Simulation summary

compound  space group  case  method  remark  result  lab value
Ca₂TiSnO₆  Fm-3m, #225  -  r²SCAN  -  largest normal-mode wavenumber at the simulation cell's Brillouin-zone center 889.4 cm⁻¹  -
WRu₃  Pmm2, #25  -  PBEsol  -  E_f -0.03 eV per atom  -
Y₂AuGe  Amm2, #38  -  HSE06  -  cell volume per atom 23.8 Å³/atom  -
zincblende cadmium(II) selenide  F-43m, #216  (111)-plane biaxial strain: +1.5%  PBEsol on HSE06 bands + spin-orbit coupling  -  orientation-averaged electron mobility at 300 K 733.4 cm2/V·s; average in-plane electron mobility at 300 K (strain plane) 734.3 cm2/V·s; out-of-plane electron mobility at 300 K under in-plane strain 731.5 cm2/V·s; isotropically averaged hole mobility (T = 300 K) 54.72 cm2/V·s; average hole drift mobility in the plane of strain at 300 K 34.65 cm2/V·s; μh,⊥ (⊥ to strained plane, T = 300 K) 94.88 cm2/V·s  unstrained CdSe (zincblende, F-43m): hole mobility 10 cm²/(V s) (intrinsic); unstrained CdSe (β, F-43m): electron mobility 500 cm²/(V s) (single crystal, 300 K, largest measured, nearly pure)
Ti₂NbCoIr₂Al₆  Amm2, #38  -  PBEsol  -  isotropic aggregate VP 6.140 km s⁻¹; transverse sound velocity vt of the polycrystalline aggregate 3.485 km s⁻¹; Debye characteristic temperature from elastic data 474.5 K  -
Sr2P  R-3m  -  rVV10  -  D(E) averaged from about 0.4 eV below to about 0.4 eV above EF 0.569 states/eV per atom  -
Y2TiIn2  Immm  -  PBEsol  -  isotropic aggregate VP 4.372 km s⁻¹; transverse sound velocity vt of the polycrystalline aggregate 2.365 km s⁻¹; Debye characteristic temperature from elastic data 267.9 K  -
HgAlSCl  P3m1  -  r²SCAN+D3(BJ)  -  cell volume per atom 25.9 Å³/atom  -
Al₅B₂P₂As₅  R3m, #160  -  PET-MAD-S 1.6 (machine-learned potential)  -  arithmetic mean of the Voigt and Reuss shear moduli 51.98 GPa; isotropic Young's modulus in the Voigt–Reuss–Hill (VRH) scheme 128.8 GPa; elastic stiffness constant C11 150.2 GPa; elastic stiffness constant C12 47.15 GPa; elastic stiffness constant C13 38.25 GPa; elastic stiffness constant C33 196.2 GPa  -
Ta₃Ge₅As  C2, #5  -  PET-OMat-S (machine-learned potential)  -  cell volume per atom 16.6 Å³/atom  -
YNi₂Si₂  I4/mmm, #139  -  OFR2  -  cell volume per atom 14.6 Å³/atom  volume 14.97 Å³/atom (diffraction)
Cs₂BaZn₂Se₄  C2/m, #12  -  r²SCAN  -  mean Zn–neighbor distance (4 nearest neighbors) 2.537 Å  -
W₂Ga  I4/mcm, #140  -  TM  -  D(E) averaged from about 0.2 eV below to about 0.2 eV above EF 0.629 states/eV per atom  -
Ir₂ZnGa  P4/mmm, #123  with the lattice vectors of Ir₂ZnAl  r²SCAN  -  phonon resistivity ρph perpendicular to c at T = 300 K 2.818 uOhm cm; e-ph resistivity at 300 K (I ∥ c) 3.007 uOhm cm; e-ph coupling constant 0.120; electronic mean free path at T = 300 K 39.62 nm  -
AlBiO4  Cmmm  -  HSE12  -  calculated bandgap 1.86 eV  -
AgRhS₂  R-3m, #166  -  HSE06  -  unit-cell parameter a 3.541 Å; c-axis lattice parameter 21.31 Å; ρ 5.917 g/cm^3; mean NN distance 2.363 Å  -
MgPb₂SnS₄  C2/m, #12  pressurized to 3 GPa  HSE06  -  lowest zone-centre optic mode frequency (negative when imaginary) 54.19 cm⁻¹  -
LiCuInAlSe₄  I-4, #82  -  HSE06  -  largest normal-mode wavenumber at the simulation cell's Brillouin-zone center 371.7 cm⁻¹; alloy formation enthalpy from the I-4 parent compounds Cu₂InAlSe₄ and Li₂InAlSe₄ 5.001 meV per atom  -
LaHBrI  R3m  -  PET-MAD-S 1.6+D3(BJ) (machine-learned potential)  -  bulk modulus B0 22 GPa  -
NbVF₆  I4/mmm, #139  (001)-plane biaxial strain: +3%  HSE06  -  magnetization M 0.00 μ_B/atom  -
TiIrGe  F-43m, #216  -  LAK  -  D(E) averaged from about 0.2 eV below to about 0.2 eV above EF 1.421 states/eV per atom; avg. Fermi velocity vF 2.337 10⁵ m/s; Drude plasma energy ħω_p averaged over directions 3.852 eV; directionally averaged resistivity–mean free path product 9.137 10⁻¹⁶ Ω m²  -
KNaTl₂O₂  Cm, #8  -  HSE06  -  transverse sound velocity vt of the polycrystalline aggregate 1.351 km s⁻¹; Debye characteristic temperature from elastic data 158.4 K  -
Y₂B₃C  Imm2, #44  -  LDA  -  D(E) averaged from about 0.2 eV below to about 0.2 eV above EF 0.232 states/eV per atom  -
Y2ZnPd3  R-3m  -  PBEsol  -  D(E) averaged from about 0.2 eV below to about 0.2 eV above EF 0.512 states/eV per atom; arithmetic mean of the Voigt and Reuss shear moduli 48.53 GPa; isotropic Young's modulus in the Voigt–Reuss–Hill (VRH) scheme 128.5 GPa; elastic stiffness constant C11 203.3 GPa; elastic stiffness constant C12 72.90 GPa; elastic stiffness constant C13 81.65 GPa  -
ZrHf2S2Se4  P3m1  -  LDA  -  cell volume per atom 22.6 Å³/atom  -
Pt₃Al  P-6m2, #187  -  PBEsol  -  out-of-plane (c-axis) ρλ product 17.31 10⁻¹⁶ Ω m²  -
ZnS (zinc monosulfide)  P3m1, #156  (10-10)-plane biaxial strain: -1%  PBEsol  without LO-TO splitting  highest optical phonon frequency at Γ 344 cm⁻¹  unstrained ZnS (F-43m): highest zone-centre phonon 278 cm⁻¹ (at 16 K, by Raman scattering)
NiSnSb  Pmn21  -  HSE06  doubtful: it includes the strain energy of another functional's geometry  E_f -0.21 eV per atom  -
CaPb₂WO₆  C2/m, #12  -  PET-OMat-S (machine-learned potential)  -  cell volume per atom 14.8 Å³/atom  -
Sr₂Bi₂O₇  Imma, #74  (010)-plane biaxial strain: +1%  PBEsol  without LO-TO splitting  highest optical phonon frequency at Γ 643 cm⁻¹  -
BaCuAgSnS₃Se  P1, #1  -  AM05  -  hole effective mass mh* harmonically averaged over directions 0.726 m₀  -
Pt₅Sn  P-62m, #189  -  HSE06  -  cell volume per atom 15.9 Å³/atom  -